Calculated properties

B3LYP predicts that indium scandium nitride (InScN₂) (space group P3m1, no. 156) (with the lattice vectors of YScN₂) has a theoretical E_gap of 2.62 eV.
optB88-vdW gives CuS (space group P42/mmc) (+1.6% uniaxial strain along [100], other dimensions held) a density of states within about 0.2 eV of the Fermi energy of 0.411 states/eV per atom, a mean Fermi speed of 5.905 10⁵ m/s, a strain energy per atom of 1.509 meV per atom and an applied uniaxial stress (σ > 0 for tension) of 1.608 GPa.
RPBE+D3 gives a sheet of GeSSe (in-plane ε_xx = ε_yy = -0.8%) (remark: doubtful) an EA of 5.36 eV.
PBEsol predicts that the Li-Mg-Sn compound Li₂MgSn (space group P6₃/mmc, no. 194) has a c44 of 15.24 GPa, a Poisson's ratio ν_H in the Hill approximation of 0.204, a polycrystalline P-wave velocity of 4.576 km/s, a transverse acoustic velocity v_T in polycrystalline form of 2.791 km/s and a Debye temperature (elastic) of 331.3 K.
PBE gives lithium cadmium zinc phosphide (Li₂CdZnP₂) (space group R3m, no. 160) (-4.5% axial strain along [11̄00] at fixed cross-section) an electron effective mass m* of 0.12 m₀.
PET-OMAD-S (machine-learned potential) predicts that 15R-SiC (space group R3m) (-0.5% uniaxial strain along [0001]) has a cell volume per atom of 10.3 Å^3/atom. When unstrained SiC (P3m1) is measured, the volume is 10.35 Å³/atom (diffraction).
Stillinger-Weber (force field) gives zinc-blende GaN (space group F-43m) (+3% biaxial strain in the (110) plane, other dimensions held) a strain energy per atom of 30.41 meV per atom and a mean in-plane stress (negative in compression) of 13.47 GPa.
PBEsol predicts that the Mo-W compound Mo₇W (space group Im3̄m, no. 229) has a cell volume per atom of 15.4 Å^3/atom.
PBE+U predicts that calcium lead vanadium oxide (Ca₂PbV₂O₈) (space group R3m, no. 160) has a cell volume per atom of 14.1 Å^3/atom.
rev-vdW-DF2 predicts that AuInClBr (space group Amm2, no. 38) has a cell parameter a of 3.564 Å, a unit-cell edge length b of 5.499 Å, a unit cell dimension c of 10.20 Å, a theoretical density of 7.094 g/cm3 and an avg. NN distance r_NN of 2.512 Å.
PBE gives LaMnFeGe2 (space group I-4m2) (remark: doubtful) a magnetization M of 0.48 μB per atom.
r2SCAN predicts that silver molybdenum oxide (AgMoO₃) (space group Pm3̄m, no. 221) (with the lattice vectors of AgNbO₃) (remark: doubtful) has a density of states within about 0.2 eV of the Fermi energy of 0.248 states/eV per atom and an electron spin polarization in an energy window around E_F of 10.61 %.
WC gives scandium copper sulfide (ScCuS₂) (space group P3m1, no. 156) a theoretical E_gap of 0.77 eV. In experiments on ScCuS2 (P3m1), the band gap is 2.05 eV (powder, diffuse reflection spectroscopy).
PBE gives cadmium aluminum thallium telluride (CdAlTlTe₄) (space group I4̄, no. 82) (with the lattice vectors of CdAlInTe₄) an orientationally averaged effective hole mass (harmonic average) of 0.191 m₀.
rSCAN gives Mg2AuGe (space group F-43m) a cell volume per atom of 18.7 Å^3/atom.
LDA predicts that HfZrO4 (space group P-4m2) (+2.4% biaxial strain in the (001) plane) has a cell parameter a of 3.632 Å, a unit cell dimension c of 5.058 Å, a theoretical density of 8.303 g/cm3, an avg. NN distance r_NN of 2.083 Å, a shortest center-to-vertex distance in the Hf coordination polyhedron of 2.080 Å and a largest Hf–ligand distance in the first coordination shell of 2.357 Å.